{"compound": "LuTaN₂O", "space_group": "P4mm", "system": "at p = 10 GPa", "method": "r2SCAN", "volume [Å³ per atom]": 12.6}
{"compound": "Cd₅HgS₄Se₂", "space_group": "P3m1", "method": "r2SCAN", "volume [Å³ per atom]": 26.8}
{"compound": "Ti₂TaMoC₃", "space_group": "P1̄", "system": "ε_biax = +1% in the (010) plane", "method": "HSE06", "volume [Å³ per atom]": 11.7}
{"compound": "HfZrTi₂Pd₄Cu₄Ga₄", "space_group": "I4̄2m", "method": "PET-MAD-S 1.6 (machine-learned potential)", "volume [Å³ per atom]": 14.9}
{"compound": "GdScCu₄", "space_group": "Pmna", "method": "SevenNet-l3i5 (machine-learned potential)", "volume [Å³ per atom]": 16.9}
{"compound": "Mg₂Cd₃S₃Se₂", "space_group": "Imm2", "system": "uniaxial [001] strain of -0.5%", "method": "HSE06", "volume [Å³ per atom]": 25.6}
{"compound": "B₃N₂As", "space_group": "R32", "system": "ε_biax = -1.5% in the (0001) plane", "method": "r2SCAN+rVV10", "volume [Å³ per atom]": 13.0}
{"compound": "C₅H₅NO₃S", "space_group": "P2₁/c", "method": "r2SCAN+rVV10", "volume [Å³ per atom]": 9.4, "expt.": "volume = 10.26 Å³/atom (298 K, diffraction)"}
{"compound": "Cu6In2BiSb", "space_group": "P-6m2", "method": "r2SCAN", "volume [Å³ per atom]": 17.9}
{"compound": "Sc3RuIr2Al3", "space_group": "P-62m", "system": "-2.4% uniaxial strain along [0001]", "method": "r2SCAN", "volume [Å³ per atom]": 16.5}
{"compound": "Mo₂SnB", "space_group": "R3m", "method": "PBEsol", "volume [Å³ per atom]": 14.7}
{"compound": "C3H4I2O2", "space_group": "P21/c", "system": "at 1 GPa", "method": "rVV10", "volume [Å³ per atom]": 15.0, "expt.": "C3H4I2O2 (P21/c) at ambient pressure: volume = 16.35 Å³/atom (130 K, diffraction)"}
{"compound": "Ni₂AgCu₅", "space_group": "C2/m", "method": "PBEsol", "volume [Å³ per atom]": 11.8}
{"compound": "Zn₃S₂Se", "space_group": "P4̄m2", "method": "PBEsol", "volume [Å³ per atom]": 20.3}
{"compound": "VPd₂", "space_group": "Immm", "system": "ε_biax = -1% in the (010) plane", "method": "PET-MAD-S 1.6 (machine-learned potential)", "volume [Å³ per atom]": 14.0, "expt.": "unstrained VPd2 (Immm): volume = 14.18 Å³/atom (diffraction)"}
{"compound": "Nb₇Ru", "space_group": "Im3̄m", "system": "uniaxial [001] strain of +4.5%", "method": "GFN1-xTB (tight binding)", "volume [Å³ per atom]": 18.3}